Simulation summary

## tetragonal barium tungstate, biaxial ε∥ = +3%, (001) plane
DD-r²SCANH results
calculated energy band gap: 7.92 eV

## rhombohedral ordered Ga0.4Al0.6N (R3m), biaxial ε∥ = -3.6%, (0001) plane
HSE06 hybrid DFT results
calculated energy band gap: 4.04 eV
lab value: Ga0.4Al0.6N (alloy, P63mc): band gap = 5.0 eV (film, 10 K, band-edge photoluminescence peak)

## MnIn (P6/mmm)
HSE06 hybrid DFT results
calculated energy band gap: 0.00 eV

## Sr2RuH6 (Fm-3m), +3% biaxial strain in the (001) plane
r²SCAN+D3(BJ)-ATM results
calculated energy band gap: 2.52 eV

## ScAlO3 (R-3)
HSE06 hybrid DFT results
calculated energy band gap: 6.34 eV

## monoclinic ordered Cs1.5Rb0.5LiP (Pm), ε = +3% along [100], all other strain components zero
HSEsol results
calculated energy band gap: 1.44 eV

## orthorhombic Sn3Si2Ge (Imm2)
DFT-LDA results
calculated energy band gap: 0.00 eV

## TiSe (Pm-3m)
HSE06 hybrid DFT results
calculated energy band gap: 0.00 eV

## tetragonal ZrNI (zirconium nitride iodide) (P4/nmm)
HSE06+D3(BJ) results
calculated energy band gap: 2.66 eV

## trigonal GaTlAg2O4 (P-3m1)
r2SCAN meta-GGA results
calculated energy band gap: 0.00 eV

## tetragonal ordered CaS0.75Se0.25 (P4/mmm)
r2SCAN meta-GGA results
calculated energy band gap: 2.68 eV

## tetragonal Al5PtZn (P4/mmm), same cell size and shape as MgPtAl5
HISS results
calculated energy band gap: 0.00 eV

## tetragonal PtRh2Ru (I4/mmm)
HSE06 hybrid DFT results
calculated energy band gap: 0.00 eV

## cubic RhNb (Pm-3m)
HSE06 hybrid DFT results
calculated energy band gap: 0.00 eV
lab value: RhNb (L1_0, P4/mmm): band gap = 0 eV (a metal, no gap)

## tetragonal ordered Cs0.25K0.75H (I4/mmm), biaxial ε∥ = +1.6%, (001) plane
HISS results
calculated energy band gap: 3.99 eV

## tetragonal ordered In0.5Ga0.5As0.5Sb0.5 (P4mm), +1.5% equibiaxial strain in (001), other strain components zero
GGA-PBEsol results
calculated energy band gap: 0.00 eV

## rhombohedral Fe3TiZr2 (R-3m)
mTASK results
remark: doubtful
calculated energy band gap: 0.00 eV

## orthorhombic CdMg2Se2Te (Cmc21), uniaxially strained by -3% along [100]
HSE06 hybrid DFT results
calculated energy band gap: 2.67 eV

## wolframite-type gallium tantalate, uniaxially strained by -1% along [100]
HSE06 hybrid DFT results
calculated energy band gap: 5.14 eV
lab value: unstrained GaTaO4 (P2/c): band gap = 4.61 eV (powder, diffuse reflectance)

## rhombohedral Zn4Mg3S7 (R3m), same cell size and shape as Mg3Zn4Se7
DFT-LDA results
calculated energy band gap: 1.40 eV

## Co5Li (P4/mmm)
r2SCAN meta-GGA results
calculated energy band gap: 0.00 eV

## tetragonal NbCsNa2O4 (I-42m), biaxial ε∥ = -2%, (001) plane
HISS results
calculated energy band gap: 6.27 eV

## rhombohedral Al7As5Sb2 (R3m)
DFT-LDA results
calculated energy band gap: 0.60 eV

## ScNi4In (F-43m)
r2SCAN meta-GGA results
calculated energy band gap: 0.00 eV